WMoSi4 (space group C2/m), (100) surface, 3.9 Å film | RPBE | work function φ 4.33 eV
WMoGeSi$_3$ (space group #38), (010) facet, film thickness 4.6 Å | r²SCAN | work function φ 4.32 eV
TaMo (space group Cmmm), (010) surface, 6.9 Å film | GGA-PBEsol | work function φ 4.84 eV
W$_2$Co$_2$BAs (space group #31), (100) facet, film thickness 3.4 Å | GGA-PBEsol | work function φ 4.64 eV
columbium carbide (NbC), (001) thin film, about 9 Å thick, with hafnium in place of the outermost niobium | DFT-LDA | work function φ 3.87 eV
strontium digermanide (SrGe$_2$) (space group #164), (11$\bar{2}$0) facet, film thickness 10.5 Å | GGA-PBE | work function φ 3.60 eV
MnFeB$_8$ (space group #10), (110) facet, film thickness 7.5 Å | GGA-PBE | work function φ 4.95 eV
rock-salt TiC (space group Fm-3m), (001) surface, 12.9 Å film | BLYP | work function φ 4.26 eV [lab value: work function = 3.8 eV ((001) face, experiment quoted from Oshima et al.)]
PbSiGe$_2$ (space group #8), (010) facet, film thickness 8.4 Å | GGA-PBE | work function φ 4.56 eV
zirconium(III) nitride (ZrN), (10$\bar{1}$0) thin film, film thickness ~11 Å | GGA-PBE | work function φ 3.95 eV
alpha-sodium cobalt oxide, (11$\bar{2}$0) facet, film thickness 7.2 Å | WC | work function φ 3.08 eV
EuS (space group Fm-3m), (110) surface, 12.1 Å film | r²SCAN (remark: doubtful) | work function φ 2.36 eV [lab value: EuS (cubic, Fm-3m): work function = 3.3 eV]
CoPd, (11$\bar{2}$0) thin film, film thickness ~8 Å | GGA-PBEsol | work function φ 4.69 eV
ordered MoTe$_{1.5}$Se$_{0.5}$, atomically thin sheet | HSE (remark: doubtful: this k-mesh is coarse for a metal) | work function φ 4.45 eV
CuAl$_3$ (space group #164), (10$\bar{1}$0) facet, film thickness 9.7 Å | GGA-PBE | work function φ 4.04 eV
SrAlSi (space group #187), (11$\bar{2}$0) facet, film thickness 8.5 Å | GGA-PBEsol | work function φ 3.81 eV
gray tin (elemental tin), (111) facet, H-passivated thin film, t = 15.1 Å | GGA-PBEsol (remark: doubtful) | work function φ 4.47 eV
Mn$_2$InB$_2$ (space group #65), (100) facet, film thickness 8.6 Å | GGA-PBE (remark: doubtful) | work function φ 4.32 eV
CsCl-type MgRh (space group Pm-3m), (110) surface, 8.8 Å film | GGA-PBE | work function φ 4.26 eV
G-phase MnAl$_{12}$, (001) facet, film thickness 3.7 Å | r²SCAN | work function φ 4.06 eV
Y$_2$ScGaN$_4$ (space group #8), (010) facet, film thickness 4.9 Å | r²SCAN | work function φ 3.76 eV
SnGeBi4Te8 (space group Cm), sheet, 2 layers | PBE+D3 (remark: doubtful) | work function φ 5.10 eV
InSbSTe$_2$ (space group #160), atomically thin sheet, 2-layer slab | revPBE+D3 (remark: doubtful) | work function φ 5.47 eV
Hf2ZrSnSe4Te3S, sheet | GGA-PBEsol (remark: doubtful) | work function φ 5.24 eV